DFT results

Formula & Symmetry & System & Method & Result & lab value \\
\hline
tetragonal Ga4Pt4Rb & I4/m, #87 & - & r2SCAN & volume 20.1 Å³/atom & - \\
Ca3Ga2O6 & I4/mmm & - & r2SCAN & bulk modulus 140 GPa & - \\
Lu3Co2Si3 & Cmcm & pair: Co Si & a learned potential & cost of the cheapest exchange of two atoms by a learned potential, in cells that it relaxed and DFT didn't 1.72 eV; height of the lowest other order in the smallest cells, or in any if it lies clearly below the crystal, by a learned potential, in cells that it relaxed and DFT didn't 45 meV per atom & - \\
trigonal Bi4As2Se3 & P-3m1, #164 & carbon at an interstitial site (C_i) & r2SCAN+rVV10, against HSE06's band edges & defect's donor level, below the conduction-band bottom 0.07 eV; defect's acceptor level, above the valence-band top 0.54 eV; defect's deepest level, from the nearer band edge 0.24 eV & - \\
monoclinic Ni3MnGe2 & P2_1/m, #11 & - & r2SCAN+rVV10 & volume 12.4 Å³/atom & - \\
cubic indium(III) oxide & - & spin-unpolarized & r2SCAN & volume 13.1 Å³/atom & In2O3 (Ia-3): volume = 12.94 Å³/atom (diffraction) \\
monoclinic NbTi2C2 & C2/m, #12 & - & r2SCAN & magnetic moment 0.00 μB/atom & - \\
monoclinic Ge3AsP2 & C2/m, #12 & - & HSE06 & calculated band gap 1.09 eV & - \\
trigonal ThSc2N3 & P-3m1, #164 & neutral nitrogen vacancy (V_N), in the nitrogen-rich limit & r2SCAN & formation energy 3.47 eV & - \\
monoclinic Zr5RbS8 & C2/m, #12 & - & r2SCAN & volume 22.3 Å³/atom & - \\
trigonal PbAs2O6 & P-31m, #162 & - & r2SCAN & volume 12.8 Å³/atom & - \\
tetragonal SnTiO3 & I4/m, #87 & - & r2SCAN & magnetic moment 0.00 μB/atom & - \\
PbAl2O4 & Ama2 & - & r2SCAN & shear modulus 41 GPa; Young's modulus 105 GPa & - \\
orthorhombic AlNb3C & Cmcm, #63 & isolated Pt solute atom & r2SCAN & heat of solution of Pt -0.85 eV; heat of solution of Pt at saturation 1.34 eV; change of volume by one atom of Pt 0.9 Å³ & - \\
tetragonal CoTmB & P4/nmm, #129 & - & RPA on RPBE's orbitals, for r2SCAN's lowest face & surface energy by the RPA 1.03 J/m² & - \\
DyIr2Si2 & I4/mmm & - & r2SCAN & shear modulus 116 GPa; Young's modulus 289 GPa & - \\
cubic SrTiO3 & Pm-3m & - & r2SCAN+rVV10, averaged at 300 K & mean hole mass 1.82 mₑ & - \\
AlSiP3 & Pnma & - & r2SCAN+rVV10 & shear modulus 69 GPa; Young's modulus 167 GPa & - \\
(41-50)-oriented hexagonal Ru6Nb7B8 surface & P6/m, #175 & - & r2SCAN & surface energy 3.35 J/m2 & - \\
tetragonal PbIn6Pt2Ce & I4/mmm, #139 & - & r2SCAN+rVV10 & density 10.09 g/cm³; energy above competing phases 8 meV/atom; cohesive energy 4.13 eV/atom; states at Fermi level 0.42 per eV per atom & - \\
(103)-oriented orthorhombic TiZr2N3 surface & Immm, #71 & - & PBEsol & surface energy 1.54 J/m2 & - \\
W3Ru5B2 & P4/mbm & (310) surface & r2SCAN+rVV10 & surface energy 2.93 J/m2 & - \\
ScSbO4 & Cmmm & - & r2SCAN & formation energy -2.56 eV/atom & - \\
rhombohedral YEu & R3m, #160 & - & r2SCAN & formation energy 0.04 eV/atom & - \\